{"formula": "monoclinic Ga3TeSe2", "sg": "Cm", "case": "biaxial ε∥ = +0.5%, (001) plane", "xc": "r2SCAN+D3(BJ)", "theoretical bandgap [eV]": 1.19}
{"formula": "orthorhombic Ni8V3Nb", "sg": "Immm", "case": "biaxial ε∥ = +1%, (001) plane", "xc": "GGA-PBEsol", "theoretical bandgap [eV]": 0.00}
{"formula": "rhombohedral Pt2Ti2GeC", "sg": "R3m", "xc": "LDA", "theoretical bandgap [eV]": 0.85}
{"formula": "monoclinic BiAlO2", "sg": "C2/m", "xc": "optB88-vdW", "theoretical bandgap [eV]": 0.00}
{"formula": "cubic Cu2Mo", "sg": "Fd-3m", "xc": "MS2", "theoretical bandgap [eV]": 0.00}
{"formula": "tetragonal Ni2PdPtSi2", "sg": "P4mm", "case": "+1.6% uniaxial deformation along [001]", "xc": "OFR2", "theoretical bandgap [eV]": 0.00}
{"formula": "Sc2InAl2N5", "sg": "I4mm", "xc": "HSE", "theoretical bandgap [eV]": 1.77}
{"formula": "rhombohedral LaTeF", "sg": "R-3m", "xc": "r²SCAN", "theoretical bandgap [eV]": 1.41}
{"formula": "tetragonal Al2SiTe", "sg": "I-42d", "xc": "TM", "theoretical bandgap [eV]": 0.99}
{"formula": "tetragonal B2AsN", "sg": "P-4m2", "case": "P = 2 GPa", "xc": "B3PW91", "theoretical bandgap [eV]": 1.22}
{"formula": "orthorhombic PbO (plumbous oxide)", "sg": "Pnma", "case": "under biaxial strain of -3% in the (100) plane, other dimensions fixed", "xc": "HSE", "theoretical bandgap [eV]": 2.35, "measured": "unstrained PbO (tetragonal, P4/nmm): band gap = 1.9 eV (indirect)"}
{"formula": "RbO2Cl", "sg": "Cmcm", "xc": "r²SCAN", "theoretical bandgap [eV]": 2.87}
{"formula": "fluorite-type SrCl2", "sg": "Fm-3m", "case": "-1.6% uniaxial strain along [110]", "xc": "LDA", "theoretical bandgap [eV]": 4.90, "measured": "unstrained SrCl2 (Fm-3m): band gap = 7.5 eV (Cl K and L2)"}
{"formula": "triclinic H2SeCl", "sg": "P1", "case": "P = 8 GPa", "xc": "LDA", "theoretical bandgap [eV]": 2.09}
{"formula": "tetragonal Zn5S3Se2", "sg": "I-4m2", "xc": "HSE", "theoretical bandgap [eV]": 2.83}
{"formula": "monoclinic ZnVBr4", "sg": "C2/m", "xc": "PBEsol+SOC", "remark": "not the ground state", "theoretical bandgap [eV]": 0.63}
{"formula": "Ga2AlP2Sb", "sg": "Cm", "case": "on the lattice of Ga2AlP2As", "xc": "HSEsol", "theoretical bandgap [eV]": 1.20}
{"formula": "orthorhombic Zn3BeS2Se2", "sg": "Cmm2", "case": "biaxial ε∥ = +1%, (001) plane", "xc": "HSE", "theoretical bandgap [eV]": 3.25}
{"formula": "rhombohedral SrTiO3 (strontium titanium trioxide)", "sg": "R-3", "xc": "TASK", "theoretical bandgap [eV]": 4.60, "measured": "SrTiO3 (perovskite): band gap = 3.2 eV (approximate value)"}
{"formula": "cubic Si4C3Ge", "sg": "P-43m", "case": "biaxial ε∥ = +0.5%, (001) plane", "xc": "TPSS", "theoretical bandgap [eV]": 0.00}
{"formula": "cubic ZrCa6Se8", "sg": "Fm-3m", "case": "P = 2 GPa", "xc": "r2SCAN+D3(BJ)-ATM", "theoretical bandgap [eV]": 1.92}
{"formula": "orthorhombic IrVHf2O8", "sg": "Cmm2", "xc": "LDA", "theoretical bandgap [eV]": 0.00}
{"formula": "Ba3Be3AsP2H3", "sg": "R3", "xc": "GW (G0W0@HSE06)", "theoretical bandgap [eV]": 2.46}
{"formula": "rhombohedral Lu2TeS", "sg": "R3m", "case": "with the lattice vectors of Sc2TeS", "xc": "GGA-PBEsol", "theoretical bandgap [eV]": 0.00}
{"formula": "tetragonal NiK2Br5", "sg": "I4mm", "xc": "PBE0", "remark": "doubtful: the step to a band edge, which was taken from another method's bands, may not hold here", "theoretical bandgap [eV]": 1.50}
{"formula": "trigonal AlHf2Zr3C2", "sg": "P3m1", "xc": "HSE03+SOC", "theoretical bandgap [eV]": 0.00}
{"formula": "monoclinic BiLaNa2S4", "sg": "P2/m", "case": "+0.5% uniaxial deformation along [100]", "xc": "DD-r2SCANH", "theoretical bandgap [eV]": 3.02}
{"formula": "rhombohedral KTaF6 (potassium hexafluorotantalate(V))", "sg": "R-3m", "xc": "HSE", "theoretical bandgap [eV]": 8.34}
{"formula": "monoclinic TiCaK2S4", "sg": "P2/m", "xc": "HSE", "theoretical bandgap [eV]": 1.38}
{"formula": "cubic SnIrNb", "sg": "F-43m", "xc": "DD-r2SCANH", "theoretical bandgap [eV]": 1.09}
{"formula": "Ga2O3", "sg": "P63/mmc", "xc": "r2SCAN+D3(BJ)-ATM", "theoretical bandgap [eV]": 2.90, "measured": "Ga2O3 (C2/m): band gap = 4.85 eV (300 K)"}
{"formula": "orthorhombic ZnTi2Ge3", "sg": "Amm2", "case": "biaxial ε∥ = +1%, (100) plane", "xc": "HSE12s", "theoretical bandgap [eV]": 0.00}